{"compound": "trigonal W2MoReS8 (tungsten molybdenum rhenium sulfide)", "space_group": "P3m1", "method": "PBE+D3(BJ)", "formation energy [eV per atom]": -0.83}
{"compound": "hexagonal Nb4Ni3Zn5 intermetallic", "space_group": "P6_3/mmc", "method": "PBE", "formation energy [eV per atom]": -0.14}
{"compound": "trigonal As2 Ga1 In2 N1", "space_group": "P3m1", "method": "PET-OMAD-S (machine-learned potential)", "formation energy [eV per atom]": 0.14}
{"compound": "monoclinic As2 O8 Si1 Te1", "space_group": "Pm", "method": "rev-vdW-DF2", "formation energy [eV per atom]": -1.48}
{"compound": "rhombohedral ZnBi2SnO6 (zinc bismuth tin oxide)", "space_group": "R3", "method": "PBEsol", "formation energy [eV per atom]": -1.45}
{"compound": "CoCu3", "space_group": "Cmme", "method": "PBEsol", "formation energy [eV per atom]": 0.08}
{"compound": "hexagonal NiRu2Co intermetallic", "space_group": "P-6m2", "method": "MACE-MPA-0 (machine-learned potential)", "formation energy [eV per atom]": 0.15}
{"compound": "Ta3W3C4", "space_group": "P3m1", "method": "LDA", "remark": "doubtful: it includes the strain energy of another functional's geometry", "formation energy [eV per atom]": -0.24}
{"compound": "Cu3Au-type TiZn3", "method": "SevenNet-l3i5 (machine-learned potential)", "formation energy [eV per atom]": -0.22}
{"compound": "cubic K2PtI6 (potassium hexaiodoplatinate)", "space_group": "Fm-3m", "method": "TPSS", "formation energy [eV per atom]": -0.84}
{"compound": "GeHf5N8", "space_group": "F-43m", "method": "r2SCAN", "remark": "doubtful: it includes the strain energy of another functional's geometry", "formation energy [eV per atom]": -1.52}
{"compound": "trigonal Br1 Cl3 Zn2", "space_group": "P3m1", "method": "PBE+D3(BJ)", "formation energy [eV per atom]": -1.14}
{"compound": "willemite-II silicon nitride", "method": "PBE+D3", "remark": "doubtful: it includes the strain energy of another functional's geometry", "formation energy [eV per atom]": -1.07, "observed": "Si3N4 (P63): formation enthalpy -828 kJ/mol (powder, 298.15 K, fluorine combustion calorimetry)"}
{"compound": "rhombohedral S1 Se1 Sn2", "space_group": "R-3m", "method": "MACE-MPA-0 (machine-learned potential)", "formation energy [eV per atom]": -0.42}
{"compound": "monoclinic C1 N2 Nb1 Ta2", "space_group": "Pm", "method": "PET-OMat-S (machine-learned potential)", "formation energy [eV per atom]": -0.86}
{"compound": "tetragonal Ba2 Ca2 Hg1 Mn3 O8", "space_group": "P4/mmm", "method": "PBEsol", "formation energy [eV per atom]": -2.19}
{"compound": "hexagonal Zr2PbO3 (zirconium lead oxide)", "space_group": "P-6m2", "method": "PBE", "remark": "doubtful: it relaxed to a cell whose proportions differ from the given one's by over 8%", "formation energy [eV per atom]": -2.10}
{"compound": "klockmannite copper(II) selenide", "space_group": "P6_3/mmc", "method": "PET-OMAD-S (machine-learned potential)", "remark": "doubtful: it includes the strain energy of another functional's geometry", "formation energy [eV per atom]": -0.10, "observed": "formation enthalpy -39.5 kJ/mol (α, 298.15 K, direct synthesis calorimetry)"}
{"compound": "trigonal Nb1 S1 Se1", "space_group": "P-3m1", "method": "rev-vdW-DF2", "formation energy [eV per atom]": -1.03}
{"compound": "monoclinic Co3NiTe4 (cobalt nickel telluride)", "space_group": "P2/m", "method": "PBE", "formation energy [eV per atom]": -0.09}
{"compound": "rhombohedral Pd3Co3Sn2 intermetallic", "space_group": "R-3m", "method": "PET-OMat-S (machine-learned potential)", "formation energy [eV per atom]": -0.11}
{"compound": "trigonal PbZrN2 (lead zirconium nitride)", "space_group": "P3m1", "method": "PBE", "remark": "doubtful: it includes the strain energy of another functional's geometry", "formation energy [eV per atom]": -0.55}
{"compound": "monoclinic C3 Ge1 Sn2", "space_group": "C2/m", "method": "SCAN", "remark": "doubtful: it includes the strain energy of another functional's geometry", "formation energy [eV per atom]": 0.96}
{"compound": "monoclinic Sr2HfTiO6 (strontium hafnium titanium oxide)", "space_group": "C2/m", "method": "PBEsol", "formation energy [eV per atom]": -3.39}